Computed values

compound & symmetry & case & method & remark & result & experimental value \\
\hline
tetragonal Fe6GaSn & P4/mmm, #123 & at p = 15 GPa & DFT-PBEsol & - & volume 11.6 Å³ per atom & - \\
orthorhombic HfWCo2Si2 & Pmc21, #26 & - & SevenNet-0 (machine-learned potential) & - & formation energy -0.70 eV per atom & - \\
trigonal ordered Si1.5Sn0.5C & P3m1, #156 & at p = 2 GPa & rev-vdW-DF2 & - & change in volume -3.871 % & - \\
trigonal ordered AlAs0.5Sb0.5 & P3m1, #156 & - & DFT-PBEsol & doubtful: the gap is so narrow that the bands may be inverted & hole mass (harmonic mean over directions) 0.220 m_e & - \\
SiC & P3m1 & +2.4% biaxial strain in the (10-10) plane, other dimensions held & EDIP (force field) & - & energy relative to the unstrained cell 20.54 meV/atom; mean in-plane stress, positive in tension 12.83 GPa & - \\
tetragonal ordered Cs0.5Rb0.5Br & P4/mmm, #123 & - & DFT-PBEsol & - & volume 36.3 Å³ per atom & - \\
AuBe5-type ZrNi5 & F-43m & - & EAM (force field) & - & volume 12.2 Å³ per atom & - \\
cubic ordered Mg0.75Cd0.25O & Pm-3m, #221 & -0.5% (111) biaxial strain & DFT-PBE & - & theoretical band gap 1.09 eV & - \\
rhombohedral ordered AlP0.5As0.5 & R3m, #160 & +0.75% (0001) biaxial strain & HSE06@PBE & - & theoretical band gap 2.15 eV & - \\
rhombohedral Re4As6S3 & R3m, #160 & [11-20] axis strained by +2%, remaining dimensions unchanged & DFT-PBEsol & doubtful & density of states within about 0.4 eV of the Fermi level 0.110 states/eV per atom & - \\
orthorhombic ordered Mg0.75Zn0.25Te & Cmmm, #65 & +1.5% axial strain in the [001] direction & DFT (LDA) & - & theoretical smallest direct gap 0.334 eV & - \\
GaN & - & [1-100] axis strained by +2%, remaining dimensions unchanged & DFT-PBEsol & - & theoretical smallest direct gap 1.741 eV & unstrained GaN (hexagonal, P63mc): band gap 3.5 eV (0 K) \\
Hf3Ta2S6Se4 & P3m1 & -1.2% biaxial strain in the (0001) plane & PBE+D3(BJ) & - & strain normal to the (0001) plane 0.487 % & - \\
trigonal CoNi2Sn6 & P-3m1, #164 & - & WC & doubtful: it includes the strain energy of another functional's geometry & formation energy -0.18 eV per atom & - \\
orthorhombic LaPO4 & Cmcm, #63 & - & DFT (LDA) & - & theoretical band gap 4.18 eV & LaPO4 (P21/c): optical gap 8.0 eV (host exciton creation energy near 10 K) \\
hexagonal Ca3Ag3PAs2 & P-6, #174 & - & MACE-MPA-0 (machine-learned potential) & without LO-TO splitting & highest zone-center phonon 225 cm⁻¹ & - \\
cubic HfO2 & Pa-3, #205 & - & MS2 & - & theoretical band gap 4.04 eV & HfO2 (monoclinic, P21/c): band gap 5.7 eV \\
cubic perovskite YAlO3 & - & - & DFT-r2SCAN & - & volume 10.0 Å³ per atom & YAlO3 (P63/mmc): volume 12.34 Å³/atom (diffraction) \\
hexagonal W4Mo3N7 & P-6m2, #187 & P-6m2 ordering, 21% unlike pairs & revPBE & - & density of states within about 0.4 eV of the Fermi level 0.556 states/eV per atom & - \\
Si2GeSn & R3m & - & PET-OMat-S (machine-learned potential) & - & volume 24.9 Å³ per atom & - \\
tetragonal GaBP2 & P-4m2, #115 & at p = 5 GPa & PET-OMat-S (machine-learned potential) & - & volume 15.3 Å³ per atom & - \\
Cd2Mg3O5 & I-4m2 & - & DFT-PBEsol & - & formation energy -2.00 eV per atom & - \\
tetragonal ordered Sn0.5Ge0.25Si0.25 & P-4m2, #115 & -1% axial strain in the [110] direction & DFT-PBE & - & volume 28.8 Å³ per atom & - \\
rhombohedral CSi7 & R3m, #160 & - & PET-OMat-S (machine-learned potential) & - & formation energy 0.21 eV per atom & - \\
LiPbAlBi2 & Pmmm & - & DFT-r2SCAN & - & density of states within about 0.2 eV of the Fermi level 0.503 states/eV per atom & - \\
orthorhombic InB5N3P3 & Amm2, #38 & - & r2SCAN+D3(BJ) & - & hole mass (harmonic mean over directions) 0.188 m_e & - \\
monoclinic CuC5N3H4S & P21, #4 & +1% (001) biaxial strain & PBE+D3(BJ) & - & energy relative to the unstrained cell 0.168 meV/atom; mean in-plane stress, positive in tension 0.386 GPa & - \\
orthorhombic Rb4AgCl5 & Immm, #71 & - & PET-OMat-S (machine-learned potential) & without LO-TO splitting & highest zone-center phonon 166 cm⁻¹ & - \\
orthorhombic Ta6Cr3Ni3C2 & Imm2, #44 & - & DFT-PBE & - & largest spin moment on one atom 0.000 μB & - \\
tetragonal ordered Hf0.25Zr0.75O2 & P-4m2, #115 & +1.5% (001) biaxial strain & DFT-r2SCAN & - & theoretical band gap 4.34 eV & - \\
BiSb3Se3Te3 & - & two-dimensional crystal, +1% in-plane uniaxial strain perpendicular to the shortest lattice vector & DFT-PBEsol & doubtful & electron affinity 4.80 eV & - \\
SnPtS4 & - & two-dimensional crystal, +2% in-plane biaxial strain & DFT-PBE & - & ionization energy 6.23 eV & - \\